Computed values

## Zn2Ge3O8 in C2/m, monoclinic
PBEsol results
calculated Eg: 2.12 eV

## TaWN in P4/nmm, tetragonal, (100) slab, 6.1 Å film
r²SCAN+SOC results
surface energy per unit area: 3.59 J m-2

## Zn5Cd3S2Se4Te2 in Cm
PBEsol results
directional harmonic mean hole mass ⟨1/mh*⟩⁻¹: 0.170 mₑ
energy relative to the composition-weighted average of Cd4SSe2Te and Zn4SSe2Te in their Amm2 forms: 17.05 meV per atom

## BaMgF4 in Cmcm, orthorhombic
HSE06 results
calculated minimum direct energy gap: 9.240 eV
experiment: BaMgF4 (Cmc21): optical gap = 9.5 eV (absorption onset from transmission and excitation spectra)

## RbLiPbCl6 in P312, trigonal
HSEsol results
calculated minimum direct energy gap: 3.045 eV

## In2Se in P63/mmc, hexagonal, (0001) slab, 5.6 Å film
LDA results
remark: doubtful: it includes the strain energy of another functional's geometry
surface energy per unit area: 0.37 J m-2

## VIrRhCo in P2/m
r2SCAN results
mean atomic volume: 12.7 Å³/atom

## Nb3CrAl2C2 in P3m1, trigonal, V_{C}⁰ (next to 6 Nb), 32-atom cell, from the pure elements
PBEsol results
formation energy E_f: 2.36 eV

## SrMg2Ag4, (100) film, about 11 Å thick (on the ordered crystal's own axes), with Zn for the outermost Ag
HSE06 results
electron work function: 3.91 eV

## Ba2WO5 in Pnma, orthorhombic, Mo_{W}, 1 in 4
HSE06 results
calculated largest spacing between adjacent energy levels near the Fermi level: 3.780 eV
calculated energy gap between occupied and unoccupied states: 3.780 eV
experiment: undoped Ba2WO5 (Pnma): band gap = 3.9 eV (powder, UV-vis diffuse reflectance)

## gamma-Ti3O5 in C2/c, monoclinic, Pt_{Ti} (site 2 of 2), 1 in 12
HSE06 results
electronic density of states near the Fermi level (within about 0.4 eV): 0.267 states/eV per atom

## Mg5Hf3 in P4/mmm, tetragonal, (110) slab, 6.6 Å film
r2SCAN results
electron work function: 3.63 eV

## CoPd2GeSb7 in P1, triclinic
PET-OMat-S (machine-learned potential) results
formation energy: -0.12 eV/atom

## Ge5Si in C2, monoclinic, V_{Ge}⁰ (site 2 of 6), 48-atom cell, Si-rich
PBEsol results
formation energy E_f: 2.69 eV

## Rb2SrSn2Se4 in C2/m, monoclinic, (010) slab, 8.4 Å film
LDA results
remark: doubtful: it includes the strain energy of another functional's geometry
surface energy per unit area: 0.40 J m-2

## TaNb2Ge2 in P4/mbm, tetragonal, As_{Ge}, 1 in 12
PBEsol results
ΔE_sub: 0.21 eV

## CaHF in Pmc21, orthorhombic
PBEsol results
calculated Eg: 4.32 eV

## CsK2Au2 in Cmc21, orthorhombic, (100) slab, 5.1 Å film
r²SCAN+SOC results
electronic density of states near the Fermi level (within about 0.2 eV): 0.635 states/eV per atom

## AcHgO6I in P312, neutral Cu interstitial, 27-atom cell, from the pure elements
BLYP results
remark: doubtful: it includes the strain energy of another functional's geometry
formation energy E_f: 2.01 eV

## Cd4Se3Te in Cm
LAK results
CBM effective mass: 0.12 mₑ

## Co2Al3Si in Fd-3m, cubic
PBEsol results
electronic density of states near the Fermi level (within about 0.4 eV): 0.342 states/eV per atom
G_VRH: 101.1 GPa
isotropic Young's modulus in the Voigt–Reuss–Hill (VRH) scheme: 251.0 GPa
C11: 308.9 GPa
C12: 88.69 GPa
C44: 95.47 GPa

## TiMn3 in P3m1, neutral Mn vacancy (site 1 of 5), 36-atom cell, Mn-rich
vdW-DF2 results
remark: doubtful: it includes the strain energy of another functional's geometry
formation energy E_f: 1.95 eV

## Zr4CuAs in P4/mcc, tetragonal, (101) slab, 8.3 Å film
r²SCAN+SOC results
electronic density of states near the Fermi level (within about 0.2 eV): 0.977 states/eV per atom

## Hf5Ga3 in P63/mcm, hexagonal
LDA results
electronic density of states near the Fermi level (within about 0.4 eV): 0.774 states/eV per atom